V2O3(SO4)2 (P21/c): theory against experiment

Volume: calculated: DFT (r2SCAN) 13.65 Å³/atom | experiment: 13.47 Å³/atom (diffraction)